DFT results

alpha-PbO, V_Pb^{×}, -1.5% biaxial strain in the (001) plane, 32-atom supercell / r2SCAN+rVV10 / calculated largest eigenvalue gap in the neighborhood of the Fermi level: 1.651 eV / calculated E_gap (HOMO-LUMO): 0.000 eV [measured: undoped PbO (tetragonal alpha-PbO, P4/nmm): band gap = 1.9 eV (optical measurement)]
WTeMo2O12 [#75] / RPBE (remark: doubtful) / conduction-band effective mass: 0.22 m0